We ran vdW-DF3-opt2 on L12 trinickel silicide and found that its magnetic moment per atom is 0.00 μ_B/atom.

When Mo2N (I41/amd) is calculated with optB86b-vdW, the magnetic moment per atom is 0.00 μ_B/atom.

When Fe3Al2Si3O12 (No. 230) is calculated with optB86b-vdW (remark: in its own antiferromagnetic order), the magnetic moment per atom is 0.00 μ_B/atom.

When UN (Fm-3m) is calculated with r²SCAN0 (remark: in its own antiferromagnetic order), the magnetic moment per atom is 0.00 μ_B/atom.

When elpasolite cesium sodium iron chloride is calculated with DFT (PBE) (remark: in its own antiferromagnetic order), the magnetic moment per atom is 0.00 μ_B/atom.

When β-triniobium octabromide is calculated with PBE0 (remark: in its own antiferromagnetic order), the magnetic moment per atom is 0.00 μ_B/atom.

We ran optB88-vdW on manganese phosphorus trisulfide (MnPS3) (No. 12) (remark: in its own antiferromagnetic order) and found that its magnetic moment per atom is 0.00 μ_B/atom.

When barium manganite (BaMnO3) (No. 186) is calculated with rVV10 (remark: in its own antiferromagnetic order), the magnetic moment per atom is 0.00 μ_B/atom.

When rock-salt MnO (Fm-3m) is calculated with PBE+U (remark: in its own antiferromagnetic order), the magnetic moment per atom is 0.00 μ_B/atom.

When A15 trichromium silicide is calculated with revPBE+D3, the magnetic moment per atom is 0.00 μ_B/atom.

We ran revPBE on NiCr2O4 (Fd-3m) and found that its magnetic moment per atom is 0.57 μ_B/atom. Experimentally, it has a saturation moment per atom of 0.0471 μB (spinel).

When CuSiO3·H2O dioptase is calculated with BLYP (remark: in its own antiferromagnetic order), the magnetic moment per atom is 0.00 μ_B/atom.

We ran AM05 on TiMn2 (No. 194) and found that its magnetic moment per atom is 0.00 μ_B/atom.

We ran r²SCAN0 on ilmenite nickel titanate (remark: in its own antiferromagnetic order) and found that its magnetic moment per atom is 0.00 μ_B/atom. Experiment gives it a saturation moment per atom of 0.446 μB (in a saturating field, 1.5 K, pulsed-field magnetisation).

When Cs2KMnF6 (Fm-3m) is calculated with DFT (LDA), the magnetic moment per atom is 0.40 μ_B/atom.

We ran r²SCANh on inverse spinel nickel ferrite (No. 74) and found that its magnetic moment per atom is 0.29 μ_B/atom. In the lab, NiFe2O4 (inverse spinel, Fd-3m) shows a saturation moment per atom of 0.329 μB (extrapolated to 0 K).

We ran optB86b-vdW on AuBe5-type ZrNi5 and found that its magnetic moment per atom is 0.00 μ_B/atom.

We ran vdW-DF3-opt2 on CdI2-type manganese(II) iodide (remark: in its own antiferromagnetic order) and found that its magnetic moment per atom is 0.00 μ_B/atom.

We ran revPBE on A15 Cr3Ga (Pm-3n) and found that its magnetic moment per atom is 0.00 μ_B/atom.

We ran RPBE on half-Heusler MnNiSb (No. 216) and found that its magnetic moment per atom is 1.33 μ_B/atom. Experimentally, it has a saturation moment per atom of 1.4 μB (ground state).

We ran MS2 on C15 ZrMo2 (Fd-3m) and found that its magnetic moment per atom is 0.00 μ_B/atom.

When B27-titanium monoboride is calculated with hybrid DFT (HSE06), the magnetic moment per atom is 0.00 μ_B/atom.

When W5Si3-type pentavanadium trisilicide is calculated with r²SCAN-L, the magnetic moment per atom is 0.00 μ_B/atom.

We ran RPBE on NiPS3 (C2/m) (remark: it relaxed far from the starting structure; in its own antiferromagnetic order) and found that its magnetic moment per atom is 0.00 μ_B/atom.